Crystal	Symmetry	Functional	Result	experiment
2H-germanium carbide	-	r²SCAN	formation energy 0.37 eV/atom	-
Cd₃SeS₂	Fdd2	r²SCAN+rVV10	magnetic moment 0.00 μB/atom	-
NiGeO₃	R3̄	r²SCAN+U	maximum on-site magnetic moment 1.70 μ_B; magnetic polarization J 0.00 T; lowest energy among non-FM spin configurations, referenced to FM -3 meV per magnetic atom	-
Li₂YScCO₂	R3m	r²SCAN, of the electrons alone, at long wavelengths	refractive index anisotropy (Δn) 1.005; n 2.848	-
Si₃PON₅	Pc	first-order quasi-harmonic phonons in HSE06 (with r²SCAN's k-mesh correction)	HSE06 volume at room temperature including vibrational effects 11.65 Å^3/atom; proportion of the positive thermal expansion contribution cancelled by negative-Grüneisen phonons at room temperature in HSE06 61 %	-
HfBeBC	P3̄m1	phonons alone in r²SCAN, at 300 K	electronic mean free path ℓ at room temperature calculated with r²SCAN 8.1 nm	-
Sr2MnWO6	P21/c	r²SCAN	volume 12.8 Å^3/atom	volume 12.92 Å³/atom (diffraction)
Al₆Sb₄Te₃	R3	r²SCAN+rVV10	bulk modulus K 42 GPa	-